| Formula | Space group | System | Theory | Remark | Result | experiment |
|---|---|---|---|---|---|---|
| Sr₂Mo₂O₅ | Cmcm, no. 63 | - | r2SCAN | - | magnetic moment 0.0 μB per atom | - |
| Hf₂TeO₆ | P2₁/c, no. 14 | - | r²SCAN+rVV10 | - | formation energy -2.9 eV per atom | - |
| FePd₂Au | I4/mmm, no. 139 | - | r2SCAN | - | largest atomic moment 3.52 μB; magnetisation 0.77 T; size of the spin polarisation at Fermi level 37 %; lead of parallel spins over the best other order 100 meV per magnetic atom | - |
| Sb₄As₂Te₃ | P3m1, no. 156 | - | r²SCAN+rVV10 | - | volume 29 Å³ per atom | - |
| MgCo₂Be₈Si | P-4m2, no. 115 | double counting: fixed, bands: r2scan, kelvin: 600 | r²SCAN+DMFT at 600 K with a fixed double counting, paramagnetic | - | paramagnet's gap by DMFT 0.0 eV; mass enhancement by DMFT 1.13 | - |
| Cu₂Ni₃S₄ | C2, no. 5 | - | r²SCAN+rVV10 | - | volume 15 Å³ per atom | - |
| TaMoFe₄Al₂ | P4/mmm, no. 123 | - | r2SCAN | - | formation energy -0.2 eV per atom | - |
| (101)-oriented YFeRu surface | Imma, no. 74 | - | r2SCAN | - | work function 3.0 eV | - |
| Cu₂(BO₃)(NO₃) | C2, no. 5 | - | r²SCAN+U | - | density 4.04 g/cm³; energy above competing phases 69 meV/atom | - |
| monoclinic Ga2S3 | Cc | - | r2SCAN | - | computed least direct gap 2.33 eV | band gap = 3.05 eV (monoclinic, single crystal, 300 K, thermoreflectance) |
| Ti4CrAl3 | P4/mmm | - | r2SCAN | - | formation energy -0.3 eV per atom | - |
| zinc-blende AlP | F-43m | - | r²SCAN+rVV10 | - | magnetic moment 0.0 μB per atom | - |
| ZnPdGa₂Te₅ | P2₁/m, no. 11 | - | r²SCAN+rVV10 | - | density 6.15 g/cm³; energy above competing phases 24 meV/atom; cohesive energy 3.16 eV/atom; states at Fermi level 0.09 per eV per atom | - |
| KBaNiIrO₆ | C2/m, no. 12 | - | r2SCAN | the magnetic order is undecided | magnetic moment 0.0 μB per atom | - |
| BaMn2SbP | I4mm | - | r2SCAN | - | largest atomic moment 3.87 μB; magnetisation 0.00 T; lead of parallel spins over the best other order -392 meV per magnetic atom | - |
| In3WO6 | R-3 | transition: Néel | HSE06 fit to orders | above the gap, and may be far too high | magnon bandwidth by the fit to orders in HSE06 193 meV | - |
| ZnAlN | P1, no. 1 | - | r2SCAN | - | computed band gap 0.0 eV | - |
| Ti2Mn3Ga | P63/mmc | - | PBEsol | - | formation energy -0.3 eV per atom | - |
| GaHfO₂(BO₃) | Cc, no. 9 | - | r2SCAN | - | volume 11 Å³ per atom | - |
| La₂MnIrN₄ | C2/m, no. 12 | - | r2SCAN | - | largest atomic moment 2.10 μB; magnetisation 0.00 T; size of the spin polarisation at Fermi level 0.00 %; lead of parallel spins over the best other order -143.4 meV per magnetic atom | - |
| La₅Rh₃Se₂ | Cmmm, no. 65 | - | r2SCAN | - | computed band gap 0.0 eV | - |
| CaRuSiSe₅ | Pca2₁, no. 29 | - | r2SCAN | - | formation energy -0.9 eV per atom | - |
| CuFe3O6 | Ia-3 | - | r²SCAN+U | - | computed band gap 0.6 eV | - |
| NiTiSiO₅ | Pnma, no. 62 | - | r²SCAN+U | - | energy above competing phases -8 meV/atom | - |
| GeRu₂O₇ | P2₁/c, no. 14 | - | r²SCAN+rVV10 | - | largest atomic moment 1.01 μB; magnetisation 0.00 T; lead of parallel spins over the best other order -109 meV per magnetic atom | - |
| V₃In₂Sn₅ | P-1, no. 2 | - | r2SCAN | - | largest atomic moment 2.08 μB; magnetisation 0.00 T; size of the spin polarisation at Fermi level 0.00 % | - |
| Nd₄Cu₅O₁₁ | C2/m, no. 12 | - | r²SCAN+U | - | gain of a spin spiral over the lowest collinear order 3.2 meV per magnetic atom; twist of the spin spiral 285 ° per nm; period of the spin spiral 13 Å; angle from collinear of the spiral's nearest spins that turn 80 ° | - |
| CrOsO₄ | P2₁/c, no. 14 | - | r²SCANh | - | volume 10 Å³ per atom | - |
| MnCoGe | P6₃mc, no. 186 | - | r2SCAN | - | gain of a spin spiral over the lowest collinear order 0.0 meV per magnetic atom; twist of the spin spiral 0 ° per nm; angle from collinear of the spiral's nearest spins that turn 0.00 ° | - |
| Ag₃Ga₂P₃ | Pm, no. 6 | - | r²SCAN+rVV10 | - | density 6.03 g/cm³; energy above competing phases 71 meV/atom; cohesive energy 3.47 eV/atom; states at Fermi level 0.13 per eV per atom | - |
| NaNi₄O₈ | C2/m, no. 12 | - | r2SCAN | - | bulk modulus 66 GPa | - |
| AgTa₂Se₄ | P6₃/mmc, no. 194 | NM calculation | r²SCAN+rVV10 | - | density 8.34 g/cm³; cohesive energy 5.13 eV/atom; states at Fermi level 0.389 per eV per atom | - |